First-principles data

Calculations on a neutral O vacancy in MgB2GeO6 [R-3] (40-atom cell) with HSE yield a calculated largest energy gap near the Fermi level of 5.185 eV and a calculated highest occupied to lowest unoccupied eigenvalue gap of 5.185 eV. With MS-B86bl, we obtain for 4H-GeC [P63mc] a calculated largest energy gap near the Fermi level of 2.312 eV and a calculated highest occupied to lowest unoccupied eigenvalue gap of 2.312 eV. With r²SCAN, we obtain for YLu2ScO6 [R3] a calculated largest energy gap near the Fermi level of 4.973 eV and a calculated highest occupied to lowest unoccupied eigenvalue gap of 4.973 eV. Calculations on Sr substituting for Ba (6-fold site) in Ba3SeO6 [R-3] (1 in 9) with HSE yield a calculated largest energy gap near the Fermi level of 4.742 eV and a calculated highest occupied to lowest unoccupied eigenvalue gap of 4.742 eV. With HSE, we obtain for O11SrTa4 [P6322, No. 182] a calculated largest energy gap near the Fermi level of 5.117 eV and a calculated highest occupied to lowest unoccupied eigenvalue gap of 5.117 eV. Calculations on a Cd substitutional on Tl (Cd_Tl) in I2KTl [R-3m, No. 166] (1 in 7) with HSEsol yield a calculated largest energy gap near the Fermi level of 1.744 eV, a calculated highest occupied to lowest unoccupied eigenvalue gap of 0.960 eV, a total magnetization of the cell of 1 μ_B and a largest local magnetic moment (spin contribution) of 0.342 μ_B. With HSE, we obtain for a Cu substitutional on Si (Cu_Si) in tetragonal silicon disulfide [I-42d, No. 122] (1 in 8) a calculated largest energy gap near the Fermi level of 3.100 eV, a calculated highest occupied to lowest unoccupied eigenvalue gap of 0.000 eV, a total magnetization of the cell of 1 μ_B and a largest local magnetic moment (spin contribution) of 0.124 μ_B. With GGA-PBEsol, we obtain for Se substituting for Br in Li5NBr2 [Immm] (1 in 8) a calculated largest energy gap near the Fermi level of 2.249 eV and a calculated highest occupied to lowest unoccupied eigenvalue gap of 0.000 eV. With HSE, we obtain for Hg substituting for In in chalcopyrite AgInS2 [I-42d] (1 in 10) a calculated largest energy gap near the Fermi level of 1.372 eV and a calculated highest occupied to lowest unoccupied eigenvalue gap of 0.000 eV. In experiments on undoped AgInS2 (chalcopyrite, I-42d), the band gap is 1.87 eV (direct). With PBE0, we obtain for a neutral Te vacancy in Ge6SSe4Te [P3m1] (48-atom cell) a calculated largest energy gap near the Fermi level of 0.996 eV and a calculated highest occupied to lowest unoccupied eigenvalue gap of 0.996 eV. With revPBE0, we obtain for Cd2Hg3Te7Zn2 [Cm, No. 8] a calculated largest energy gap near the Fermi level of 1.202 eV and a calculated highest occupied to lowest unoccupied eigenvalue gap of 1.202 eV. Calculations on a neutral B vacancy defect (Vac_B) in B2C8HgN8 [P-3m1, No. 164] (38-atom cell) with r²SCAN+D3(BJ) yield a calculated largest energy gap near the Fermi level of 1.990 eV. Calculations on As2CaMn2 [P-3m1, No. 164] with HSE yield a calculated largest energy gap near the Fermi level of 1.125 eV, a calculated highest occupied to lowest unoccupied eigenvalue gap of 1.125 eV and a largest local magnetic moment (spin contribution) of 4.445 μ_B. Calculations on BaCaZnSe3 [Cmcm] with r²SCANh yield a calculated largest energy gap near the Fermi level of 2.873 eV and a calculated highest occupied to lowest unoccupied eigenvalue gap of 2.873 eV. With r²SCAN, we obtain for ordered Cd0.2Hg0.2Zn0.6Te [R3m, No. 160] a calculated largest energy gap near the Fermi level of 0.768 eV and a calculated highest occupied to lowest unoccupied eigenvalue gap of 0.768 eV. With HISS, we obtain for hexagonal perovskite Ba5O15Ta4 a calculated largest energy gap near the Fermi level of 5.392 eV and a calculated highest occupied to lowest unoccupied eigenvalue gap of 5.392 eV. In the lab, it shows a band gap of 3.98 eV (powder, UV-vis diffuse reflectance). With HSEsol, we obtain for HfO6SnSr2 [P21/c, No. 14] a calculated largest energy gap near the Fermi level of 5.837 eV and a calculated highest occupied to lowest unoccupied eigenvalue gap of 5.837 eV. With revM06, we obtain for Cr substituting for Mn in Mn2GeBr6 [C2/m] (1 in 8) a calculated largest energy gap near the Fermi level of 5.114 eV, a calculated highest occupied to lowest unoccupied eigenvalue gap of 5.114 eV, a total magnetization of the cell of 39 μ_B and a largest local magnetic moment (spin contribution) of 4.610 μ_B. Calculations on CuSiO3 (copper metasilicate) [Pmma, No. 51] with r²SCAN (remark: not the ground state) yield a calculated largest energy gap near the Fermi level of 1.427 eV and a calculated highest occupied to lowest unoccupied eigenvalue gap of 1.385 eV. Experiment gives CuSiO3 (dehydrated dioptase, R-3) a band gap of 3.52 eV (powder, 300 K, UV-VIS reflectance). Calculations on Sn substituting for Ga in InGaSe3 [C2/m] (1 in 6) with HSE06+D3(BJ) (remark: doubtful: the cell isn't fully relaxed) yield a calculated largest energy gap near the Fermi level of 1.049 eV and a calculated highest occupied to lowest unoccupied eigenvalue gap of 0.000 eV. Calculations on a neutral Cu interstitial defect (Cu_i) in ordered Ba0.5Sr0.5Te [R-3m, No. 166] (28-atom cell) with r²SCAN yield a calculated largest energy gap near the Fermi level of 1.874 eV and a calculated highest occupied to lowest unoccupied eigenvalue gap of 0.000 eV. With LDA, we obtain for ordered Ge0.3125Si0.6875 [Cm, No. 8] a calculated largest energy gap near the Fermi level of 0.527 eV and a calculated highest occupied to lowest unoccupied eigenvalue gap of 0.527 eV. With LDA, we obtain for a Te substitutional on S (Te_S) in SSeTlY [P63mc, No. 186] (1 in 8) a calculated largest energy gap near the Fermi level of 1.231 eV and a calculated highest occupied to lowest unoccupied eigenvalue gap of 1.231 eV. With r²SCAN+rVV10, we obtain for a Bi substitutional on Sn (Bi_Sn) in Br6CdNa2Sn [R3, No. 146] (1 in 4) a calculated largest energy gap near the Fermi level of 2.150 eV and a calculated highest occupied to lowest unoccupied eigenvalue gap of 0.000 eV. With M06-2X, we obtain for MgZn6O7 [Cm] a calculated largest energy gap near the Fermi level of 6.173 eV and a calculated highest occupied to lowest unoccupied eigenvalue gap of 6.173 eV. Calculations on an As substitutional on Bi (As_Bi) (site 2 of 2) in Bi2HfO6Sr [R3, No. 146] (1 in 6) with HSE yield a calculated largest energy gap near the Fermi level of 3.682 eV and a calculated highest occupied to lowest unoccupied eigenvalue gap of 3.682 eV. Calculations on a neutral O vacancy defect (Vac_O) (site 1 of 3) in AgInO8Se2 [C2/m, No. 12] (36-atom cell) with GW (G0W0 from r²SCAN) yield a calculated largest energy gap near the Fermi level of 4.005 eV and a calculated highest occupied to lowest unoccupied eigenvalue gap of 4.005 eV. With HSE06+D3(BJ), we obtain for ordered Hf0.5Ti0.5SSe [C2/m, No. 12] a calculated largest energy gap near the Fermi level of 0.614 eV and a calculated highest occupied to lowest unoccupied eigenvalue gap of 0.614 eV. Calculations on Al substituting for Ge in Ba2ZrGeO6 [Fm-3m] (1 in 4) with HSE (remark: doubtful: the moment doesn't fit the electron count, so bands are partly filled on this k-mesh) yield a calculated largest energy gap near the Fermi level of 5.307 eV, a calculated highest occupied to lowest unoccupied eigenvalue gap of 0.000 eV, a total magnetization of the cell of 0.500 μ_B and a largest local magnetic moment (spin contribution) of 0.068 μ_B. With SCAN+rVV10, we obtain for Bi substituting for Se in WSeTe [Pmmn] (1 in 8) a calculated largest energy gap near the Fermi level of 0.482 eV and a calculated highest occupied to lowest unoccupied eigenvalue gap of 0.000 eV. With HISS, we obtain for an In substitutional on Co (In_Co) (site 1 of 2) in Cl2Co3O10Se4 [C2/m, No. 12] (1 in 6) (remark: doubtful) a calculated largest energy gap near the Fermi level of 2.402 eV. With B3PW91, we obtain for a P substitutional on O (P_O) (site 3 of 4) in Ba2O4V [P21/c, No. 14] (1 in 16) (remark: doubtful) a calculated largest energy gap near the Fermi level of 2.248 eV.